Computed values

1. germanium dioxide (GeO2) in I41/amd: optB88-vdW electron band mass 0.24 m0
2. AsGa2P in R-3m: r²SCAN incompressibility 74 GPa
3. Hf4N4Nb in I4/m: r²SCAN+SOC formation enthalpy -1.65 eV atom⁻¹
4. β-GaS in P63/mmc: r²SCAN+D3(BJ) calculated lowest direct band-gap energy E_dir 2.228 eV; vs experimental value: smallest direct gap = 2.92 eV (modulated reflectance at room temperature)
5. MoRe3S4Te4 in R3m: MACE-MPA-0 (machine-learned potential) (remark: without LO-TO splitting) top zone-centre optical mode 398 cm-1
6. Bi2Ca4O in I4/mmm, +0.5% uniaxial strain along [100]: WC average volume per atom 26.0 A^3/atom
7. Zr3PtNiAgAl3 in P-6: r²SCAN-L electronic density of states near the Fermi level (within about 0.4 eV) 0.590 states/eV per atom
8. PtSn4 in Ccce: HSE electronic density of states near the Fermi level (within about 0.2 eV) 0.238 states/eV per atom
9. AlPt4 in I4/m: HSE (remark: doubtful: it includes the strain energy of another functional's geometry) formation enthalpy -0.57 eV atom⁻¹
10. As2BeC in I-42d: LDA average volume per atom 14.8 A^3/atom
11. Fe2SnZr in Fm-3m, on the lattice of ZrRu2Sn: PET-OMat-S (machine-learned potential) shear modulus (VRH average) 61.52 GPa, VRH Young's modulus 152.2 GPa, single-crystal elastic constant C11 177.2 GPa, single-crystal elastic constant C12 55.92 GPa, single-crystal elastic constant C44 62.09 GPa, Voigt-Reuss-Hill Poisson ratio ν_VRH 0.237
12. wurtzite InN in P63mc, +2.25% biaxial strain in the (0001) plane: LDA lowest Γ-point phonon frequency excluding acoustic modes (imaginary reported as negative) 89.04 cm-1
13. Ti3Ni3PtSb4 in Cm: SevenNet-0 (machine-learned potential) lowest Γ-point phonon frequency excluding acoustic modes (imaginary reported as negative) 70.61 cm-1
14. AgCu4PtSn2 in Pmm2: PET-OMat-S (machine-learned potential) incompressibility 109 GPa
15. Ag3SbO4 in P-43n: vdW-DF3-opt2 electronic density of states near the Fermi level (within about 0.4 eV) 0.407 states/eV per atom
16. Al2Cu3NbNi2 in P3m1: HSE (remark: doubtful: it includes the strain energy of another functional's geometry) formation enthalpy -0.16 eV atom⁻¹
17. Ge4Ir8Li3Zn in I4/mmm: MACE-MPA-0 (machine-learned potential) shear modulus (VRH average) 73.21 GPa, VRH Young's modulus 194.0 GPa, single-crystal elastic constant C11 275.2 GPa, single-crystal elastic constant C12 168.0 GPa, single-crystal elastic constant C13 122.3 GPa, single-crystal elastic constant C33 288.0 GPa
18. O5VW in Cm: PET-OMat-S (machine-learned potential) average volume per atom 13.4 A^3/atom
19. Cl2H8HgN4 in C2/m, on the lattice of ZnN4H8Cl2: HSE calculated lowest direct band-gap energy E_dir 4.544 eV, median optical transition energy E_med 11.26 eV
20. O4Sc5Se in R-3m: GGA-PBEsol average volume per atom 12.3 A^3/atom
21. silver zinc tin sulfide (Ag2ZnSnS4) in P-42c: SOGGA11-X calculated lowest direct band-gap energy E_dir 3.302 eV
22. Pb2ZrO2Se2 in I4/mmm: optB88-vdW electron band mass 0.31 m0
23. NbSi4Ti in C2/m, -1.5% biaxial strain in the (001) plane: MGGAC electronic density of states near the Fermi level (within about 0.4 eV) 0.362 states/eV per atom
24. Mn3Sn in P63/mmc, at 4 GPa: LDA electronic density of states near the Fermi level (within about 0.2 eV) 1.483 states/eV per atom, spin polarization ratio near the Fermi energy 61.05 %, largest on-site spin moment 1.367 μ_B; vs experimental value: Mn3Sn (P63/mmc) at ambient pressure: ordered moment = 3 μB (for Mn, by neutron diffraction)